First-principles data

At the PBEsol level, BaMgAgGa (No. 160) (under an applied pressure of 6 GPa) shows a density of electronic states g(E) within roughly 0.2 eV on either side of the Fermi level of 0.570 states/eV per atom and a mean magnitude of the group velocity on the Fermi surface of 3.342 10⁵ m/s. At the MACE-MPA-0 (machine-learned potential) level, Rb$_2$H$_4$AsPO$_8$ (No. 5) shows an enthalpy of formation of -1.77 eV atom⁻¹. At the PBEsol level, Mn4AgC2As (P-6m2) shows a spin polarization near the Fermi level of -44.74 %, a Hill shear modulus of 77.50 GPa, a Hill-averaged Young's modulus of 202.8 GPa, a C11 of 288.9 GPa, a C12 of 101.6 GPa and a C13 of 132.9 GPa. At the PET-OMat-S+D3(BJ) (machine-learned potential) level, Zn$_4$SSe$_3$ (No. 25) shows an enthalpy of formation of -0.71 eV atom⁻¹. At the r2SCAN level, Fe$_2$Co$_2$Al$_7$ (No. 12) shows a cell volume per atom of 13.2 Å^3/atom. According to HSEsol, NiPd$_3$InBi (No. 156) has a calculated electronic band gap of 0.00 eV. At the PBEsol level, CuPO3 (P42/mnm) (remark: doubtful) shows a calculated E$_g$ (direct) of 0.414 eV. According to r2SCAN, Ba$_3$Li$_3$CdAu$_4$ (No. 8) has an enthalpy of formation of -0.59 eV atom⁻¹. According to vdW-DF-cx, KLi3Ta4O12 (Im-3) has a calculated E$_g$ (direct) of 3.058 eV. According to DD-RSH-CAM, B$_6$NP$_5$ (No. 25) ((001) plane strained biaxially by -1.5%) has a strong-absorption onset (α = 10 μm⁻¹) of 4.211 eV, a reflectance (589 nm) of 24.63 %, a 589 nm refractive index of 2.970, an imaginary part of the refractive index at 589 nm of 0.003, a 193 nm refractive index of 4.455 and an imaginary part of the refractive index at 193 nm of 1.710. According to MACE-MPA-0 (machine-learned potential), Au$_3$InSn$_2$ (No. 191) (remark: doubtful: it relaxed to a cell whose proportions differ from the given one's by over 8%) has a Hill shear modulus of 7.47 GPa, a Hill-averaged Young's modulus of 21.53 GPa, a C11 of 96.67 GPa, a C12 of 64.52 GPa, a C13 of 49.17 GPa and a C33 of 59.74 GPa. At the TPSS level, In$_2$Al$_5$As$_6$Bi (No. 160) shows a density of electronic states g(E) within roughly 0.4 eV on either side of the Fermi level of 0.113 states/eV per atom. According to r2SCAN, Cs$_4$Ta$_3$NbO$_{12}$ (No. 229) has an enthalpy of formation of -2.61 eV atom⁻¹. According to SevenNet-l3i5 (machine-learned potential), tetrapalladium sulfide (No. 114) has a cell volume per atom of 15.3 Å^3/atom. At the r2SCAN level, Sn$_4$SSe$_6$Te (No. 156) shows a density of electronic states g(E) within roughly 0.4 eV on either side of the Fermi level of 0.132 states/eV per atom. According to evGW@r2SCAN, Cd$_5$Hg$_2$STe$_6$ (No. 8) ((001) plane strained biaxially by +2.4%) has a calculated electronic band gap of 0.84 eV. According to HSE06, ZrSnPt$_2$Se$_8$ (No. 1) ((001) plane strained biaxially by -2%) has a calculated electronic band gap of 0.96 eV. According to r2SCAN, Co$_2$AuCuN (No. 123) (remark: not the ground state) has a magnetic moment per atom of 0.00 μB per atom. At the r2SCAN level, CrAu4 (I4/m) (spins 120° spiral) shows a magnetic moment per atom of 0.00 μB per atom. At the PBEsol level, Y3Si (R-3m) shows a cell volume per atom of 27.7 Å^3/atom. At the PBEsol level, TiRuSb$_2$O$_8$ (No. 38) (at the lattice parameters of TiRuBi$_2$O$_8$) shows a density of electronic states g(E) within roughly 0.4 eV on either side of the Fermi level of 0.394 states/eV per atom. At the RS-DDH level, Mg$_3$WN$_4$ (No. 12) ((001) plane strained biaxially by +0.5%) shows a calculated E$_g$ (direct) of 4.099 eV. According to r2SCAN, UNiP2 (P4/nmm) (+1.5% biaxial strain in the (001) plane) has a density of electronic states g(E) within roughly 0.2 eV on either side of the Fermi level of 0.683 states/eV per atom, a spin polarization near the Fermi level of 64.01 % and a highest spin magnetic moment among all atomic sites of 1.686 μB. According to BEEF-vdW, Co5Al (P4/mmm) has a magnetic moment per atom of 1.16 μB per atom. According to r2SCAN+D3(BJ), Zr$_3$Se$_5$Te (No. 146) ((0001) plane strained biaxially by -1.5%) has a (0001) out-of-plane strain of 0.658 %. At the rSCAN level, SrIr$_4$P$_3$ (No. 123) shows a density of electronic states g(E) within roughly 0.2 eV on either side of the Fermi level of 0.328 states/eV per atom. According to LDA (VWN), TiCoPtZn (No. 216) (remark: not the ground state) has a calculated electronic band gap of 0.00 eV. At the evGW0@r2SCAN level, calcium thioaluminate (No. 97) (uniaxial [100] strain of +1.6%, laterally clamped) (remark: doubtful: the step to a band edge, which was taken from another method's bands, may not hold here) shows a calculated electronic band gap of 5.55 eV. Experiment gives unstrained CaAl2S4 (Fddd) a band gap of 4.83 eV (single crystal, 13 K, optical absorption). At the HSE06 level, K2SiAsP (Ima2) (-1.6% uniaxial strain along [001]) shows a cell volume per atom of 28.3 Å^3/atom. At the r2SCAN level, Pt$_2$Ni$_3$Pb$_4$ (No. 156) ((0001) plane strained biaxially by -0.75%) shows a lattice parameter a of 4.292 Å, a cell length c of 10.62 Å, a crystallographic density D$_x$ of 13.68 g/cc, a mean NN distance of 2.638 Å, a distance from lead to the closest atom in its first coordination shell of 2.485 Å and a largest Pb–ligand distance in the first coordination shell of 2.914 Å. According to r2SCAN, Pd$_4$HgO$_8$ (No. 166) (at the lattice parameters of Pd$_4$ZnO$_8$) has a mean NN distance of 2.053 Å and a mean bond length between the Hg site and its 6 nearest neighbours of 2.299 Å. According to r2SCAN, TaNbMo$_2$ (No. 47) ((010) plane strained biaxially by -1%) (remark: without LO-TO splitting) has a highest-frequency Γ mode without LO–TO splitting of 261 cm-1.